crystal & symmetry & case & experiment & theory & remark & result \\
\hline
wolframite-type indium vanadate & P2/c & - & - & HSE06 with spin-orbit coupling where it matters, over all directions & - & effective mass of electrons 2.16 m0 \\
Zr3N4 & Pnma & - & band gap = 1.8 eV (optical absorption) & r2SCANh & - & calculated band gap 2.03 eV \\
Gd$_2$NiO$_4$ & I4/mmm & - & - & r2SCAN+U+rVV10 & - & ΔH$_f$ -2.94 eV per atom \\
Zn$_2$VN$_3$ & Cmc2$_1$ & - & - & r2SCAN & - & ΔH$_f$ -0.59 eV per atom \\
MnPt$_6$Zn$_5$ & Cmmm & - & - & r2SCAN & - & mass density 15.05 g/cc; decomposition energy (negative if stable) 7 meV per atom; E$_{coh}$ per atom 4.37 eV per atom; DOS at E$_F$ 0.24 per eV per atom \\
Tb$_5$HgSe$_4$(310) surface & I4/m & - & - & r2SCAN+rVV10 & - & E$_{vac}$ − E$_F$ 3.09 eV \\
Zr$_4$FeZn$_3$ & P4/mmm & - & - & r2SCAN & - & ΔH$_f$ -0.25 eV per atom \\
CsAuTe & Pmma & - & - & r2SCAN+rVV10 & - & ΔH$_f$ -0.80 eV per atom \\
LiSr$_4$B$_3$N$_6$ & Im$\bar{3}$m & - & volume = 14.80 Å³/atom (diffraction) & r2SCAN & - & cell volume per atom 14.7 Å³/atom \\
Zr$_3$CTe & Cmcm & - & - & r2SCAN+rVV10 & - & ΔH$_f$ -0.93 eV per atom \\
Ag$_4$CdGe$_2$S$_7$ & Cc & - & - & HSE06 & - & calculated band gap 1.89 eV \\
Sb2OSe2 & P4/nmm & - & - & HSE06+D3 & - & ΔH$_f$ -0.53 eV per atom \\
YIrSi$_3$(112) surface & I4mm & - & - & r2SCAN & - & surface energy σ 1.40 J m⁻² \\
iron orthosilicate(11$\bar{2}$0) surface & R3m & - & - & r2SCAN & - & surface energy σ 1.73 J m⁻² \\
GdRhIn2 & Cmcm & - & - & r2SCAN & - & K$_0$ 94 GPa \\
CaPd$_2$Si(011) surface & Pnma & - & - & r2SCAN & - & E$_{vac}$ − E$_F$ 2.66 eV \\
Rb$_3$Ge$_4$ & Immm & - & - & r2SCAN & - & rigidity modulus 10 GPa; tensile modulus 26 GPa \\
Li3Pb & Fm-3m & (331) surface & - & r2SCAN & perhaps lowered by a distortion & surface energy σ 0.62 J m⁻² \\
Mg$_{15}$Zn$_{16}$SnS$_{32}$ & I$\bar{4}$m2 & - & - & r2SCANh & - & calculated E$_g$^SOC 2.11 eV; mass density 3.11 g/cc; decomposition energy (negative if stable) 53 meV per atom \\
Ti$_3$GeN$_2$ & P6$_3$/mmc & dilute B solute & - & r2SCAN & - & enthalpy of solution of B substituting for N -0.07 eV; N-site substitutional solution enthalpy of B at solute saturation 0.90 eV; change in supercell volume on replacing one nitrogen atom with boron 4.5 Å³ \\
scandium dioxide(11$\bar{1}$) surface & C2/m & - & - & band alignment (HSE06, as a correction to r2SCAN+rVV10) & about 0.6 eV less on a face of like energy & ΔE$_c$ relative to InP (HSE06, most stable surface) 2.37 eV \\
La3ScO6 & R-3 & - & - & an optimally tuned hybrid (PBE-based, with a spin-orbit correction) & - & offset of the lowest direct gap above the band gap, calculated with the optimally tuned hybrid 0.00 eV \\
rhodium diarsenide & P2$_1$/c & - & - & the study of doping limits (r2SCAN, against HSE06's band edges) & - & n-type doping limit (E$_{CBM}$ − E$_F$) -0.89 eV; p-type pinning level E$_{pin}$ − E$_{VBM}$ -0.95 eV \\
Mn$_3$Al(001) surface & I4/mmm & - & - & r2SCAN & - & ΔE$_{ads}$ of undissociated N$_2$ at the r²SCAN level -1.54 eV \\
Ba$_2$Zn(PO$_4$)$_2$(001) surface & C2/m & - & - & DD-RSH-CAM, as a correction to r2SCAN & - & ionization energy (IE) calculated with the DD-RSH-CAM hybrid functional 8.65 eV; EA (DD-RSH-CAM) 0.56 eV \\
Sc2Nb3Si3 & Amm2 & - & - & r2SCAN+rVV10 & - & cell volume per atom 17.2 Å³/atom \\
Cu$_2$ZnGeTe$_2$S$_2$ & C2 & neutral Te-site vacancy & - & HSE06 & - & net moment change per monovacancy (ΔM$_{vac}$) 0.00 μB \\
ScMnPt2 & I4/mmm & - & - & r2SCAN & - & rigidity modulus 44 GPa; tensile modulus 120 GPa \\
B2 FeCo & - & - & volume = 11.66 Å³/atom (diffraction) & r2SCAN & - & cell volume per atom 11.4 Å³/atom \\
CaTi$_5$O$_{11}$ & Pnma & ion: Cu, by: interstitial, directions: 1 & - & a search for hops corrected in HSE06 (with a learned potential, which alone relaxed some or all structures) & here with no correction for the supercell's size & lowest barrier to long-range interstitial Cu migration with the HSE06 hybrid functional 0.74 eV \\
GeSi$_2$O$_6$ & C2/c & - & - & r2SCAN & - & mass density 2.97 g/cc; decomposition energy (negative if stable) 42 meV per atom; E$_{coh}$ per atom 5.94 eV per atom \\
CuCd$_2$GaTe$_4$ & I$\bar{4}$2m & temperature: 300, carriers: holes, doping: 19 & - & AMSET in r2SCAN with spin-orbit coupling & - & hole mobility at room temperature (AMSET) 80 cm²/(V s); thermoelectric power from AMSET for 10¹⁹ holes/cm³ at room temperature 294 μV/K; peak thermoelectric power factor (PF) for holes calculated with AMSET at room temperature 25.6 μW/(cm K²) \\